Calculated properties

We ran r²SCAN on B2 ZnY (Pm-3m) and found that its N(E) within ~0.2 eV of E_F is 0.892 states/eV per atom and its average band velocity magnitude at E_F is 3.932 10⁵ m/s.

We ran PW91 on the titanium niobium molybdenum nitride Ti2NbMoN4 (P3m1, #156) (ε_[1-100] = +0.5%, uniaxial) and found that its N(E) within ~0.2 eV of E_F is 0.653 states/eV per atom.

We ran PW91 on SrCaHfIrO6 (I-4) and found that its N(E) within ~0.2 eV of E_F is 0.432 states/eV per atom, its spin polarisation in the vicinity of the Fermi level is -55.48 % and its maximum site-projected spin moment is 0.546 μB.

We ran r²SCAN on Sr2TaSnO6 (P4/mmm) and found that its N(E) within ~0.2 eV of E_F is 0.181 states/eV per atom.

When α-Sn (Fd-3m) (+0.5% biaxial strain in the (001) plane) is calculated with GGA-PBEsol, the N(E) within ~0.2 eV of E_F is 0.066 states/eV per atom, the energy relative to the unstrained structure is 0.191 meV atom⁻¹ and the direction-averaged in-plane stress σ_ip (positive for tension) is 0.296 GPa.

We ran revPBE+D3(BJ) on indium antimonide (Pmmn, #59) (biaxially strained by +1% in the (100) plane) and found that its N(E) within ~0.2 eV of E_F is 0.600 states/eV per atom, its average band velocity magnitude at E_F is 8.218 10⁵ m/s, its energy relative to the unstrained structure is 1.835 meV atom⁻¹ and its direction-averaged in-plane stress σ_ip (positive for tension) is 0.228 GPa.

We ran AM05 on CoFe (R-3m) and found that its N(E) within ~0.2 eV of E_F is 1.154 states/eV per atom, its average band velocity magnitude at E_F is 2.866 10⁵ m/s, its spin polarisation in the vicinity of the Fermi level is -50.23 % and its maximum site-projected spin moment is 2.409 μB. Experimentally, CoFe (Pm-3m) has an ordered moment of 2.9 μB (for Fe).

When the hafnium titanium nitride Hf2Ti3N5 (R-3m, #166) (under biaxial strain of +2% in the (0001) plane, other dimensions fixed) is calculated with r²SCAN, the N(E) within ~0.2 eV of E_F is 0.407 states/eV per atom.

When β1-NiZn (ε_[110] = -0.5%, uniaxial) is calculated with GGA-PBE, the N(E) within ~0.2 eV of E_F is 0.315 states/eV per atom, the energy relative to the unstrained structure is 0.111 meV atom⁻¹ and the σ_uniaxial (tensile > 0) is -0.495 GPa.

When ReS3TeTi (P3m1, #156) is calculated with r²SCAN, the N(E) within ~0.2 eV of E_F is 0.674 states/eV per atom.

We ran GGA-PBEsol on intermetallic Cu3Zn2 (R-3m, #166) (constrained to the Ag3Zn2 lattice) (remark: doubtful) and found that its N(E) within ~0.2 eV of E_F is 0.352 states/eV per atom.

When Ni2H (R-3m) (+0.5% uniaxial strain along [0001]) is calculated with GGA-PBE, the N(E) within ~0.2 eV of E_F is 1.169 states/eV per atom, the average band velocity magnitude at E_F is 2.148 10⁵ m/s, the spin polarisation in the vicinity of the Fermi level is -53.65 %, the maximum site-projected spin moment is 0.216 μB, the energy relative to the unstrained structure is 0.146 meV atom⁻¹ and the σ_uniaxial (tensile > 0) is 1.184 GPa.

We ran WC+SOC on cubic calcium ferrate(IV) and found that its N(E) within ~0.2 eV of E_F is 0.230 states/eV per atom and its maximum site-projected spin moment is 2.662 μB. In experiments on CaFeO3 (Pnma), the ordered moment is 3.5 μB (for Fe, the larger of two Fe moments, in a spiral model, at 15 K, by neutron diffraction, on a powder).

We ran PW91 on MnP-type nickel germanide and found that its N(E) within ~0.2 eV of E_F is 0.331 states/eV per atom.

When the indium gallium selenide InGaSe3 (R3c, #161) is calculated with GGA-PBE (remark: doubtful), the N(E) within ~0.2 eV of E_F is 0.036 states/eV per atom.

We ran GGA-PBE on intermetallic PdPtZn2 (P4/mmm, #123) and found that its N(E) within ~0.2 eV of E_F is 0.321 states/eV per atom and its average band velocity magnitude at E_F is 7.780 10⁵ m/s.